GGA-PBEsol gives Ca2NbN3 in C2/c (ε_biax = -1% in the (010) plane) a volume of 15.1 Å³ per atom. GGA-PBEsol gives ordered Hg0.5Zn0.5S0.5Se0.5 in P63mc a volume of 23.9 Å³ per atom. DFT-LDA predicts that Ru3Ge in Fm-3m has a volume of 13.4 Å³ per atom. When RuP4 (P-1) is measured, the volume is 15.44 Å³/atom (diffraction). MACE-MPA-0 (machine-learned potential) gives ruthenium tetraphosphide in C2221 a volume of 15.6 Å³ per atom. DFT-LDA gives HgInAsS in R3m a volume of 26.1 Å³ per atom. vdW-DF3-opt1 predicts that BaPbTa2S6 in P4/mmm has a volume of 22.2 Å³ per atom. PET-MAD-S 1.6 (machine-learned potential) predicts that Sr6AsP2At3 in C2/m ([100] axis strained uniaxially by +2%) has a volume of 37.5 Å³ per atom. PET-MAD-S 1.6 (machine-learned potential) gives Nb2MoRu in P4/mmm a volume of 16.3 Å³ per atom. r2SCAN meta-GGA predicts that ZnSnGePAs in P1 has a volume of 22.0 Å³ per atom. GGA-PBEsol gives Mn3Zn11 in Immm (ε_biax = -2% in the (001) plane) a volume of 13.5 Å³ per atom. PET-OMat-S (machine-learned potential) predicts that MgPb3Sn2Te6 in P3m1 has a volume of 33.1 Å³ per atom. r2SCAN meta-GGA predicts that Pd5NiGe4 in Pm ([100] axis strained uniaxially by +0.75%) has a volume of 15.6 Å³ per atom. GGA-PBEsol gives LiCuZnHfS4 in P222 (-2% uniaxial strain along [010]) a volume of 19.8 Å³ per atom. GFN1-xTB (tight binding) predicts that Cu5FCl4 in I4/mmm has a volume of 16.9 Å³ per atom. MACE-MPA-0+D3(BJ) (machine-learned potential) gives tetragonal CHN (remark: doubtful: it relaxed to a cell whose proportions differ from the given one's by over 8%) a volume of 11.3 Å³ per atom. r2SCAN+SOC predicts that Ag8Pb in I4/mmm has a volume of 18.4 Å³ per atom. In experiments on unstrained Ge2N2O (Cmc21), the volume is 13.68 Å³/atom (diffraction). HSE06 hybrid DFT gives Ge2N2O in Cmc21 ([100] axis strained uniaxially by -0.75%) a volume of 13.8 Å³ per atom. r2SCAN meta-GGA predicts that LaNiAs in P63/mmc has a volume of 20.5 Å³ per atom. GAM predicts that YHg2Al2 in I4/mmm has a volume of 21.9 Å³ per atom. rev-vdW-DF2 gives HfPt2S2Se4 in P3m1 a volume of 21.6 Å³ per atom. GGA-PBEsol predicts that Sn2PN3 in P21 has a volume of 13.6 Å³ per atom. HSE06+D3 predicts that C8H4As2 in P21/c (at 2 GPa) has a volume of 13.0 Å³ per atom. Experimentally, unstrained SnS (Pnma) has a volume of 24.31 Å³/atom (diffraction). r2SCAN meta-GGA predicts that α-SnS in Pnma (-1.6% biaxial strain in the (001) plane) has a volume of 25.4 Å³ per atom. r2SCAN meta-GGA gives InGa6As5Bi2 in Imm2 a volume of 26.0 Å³ per atom.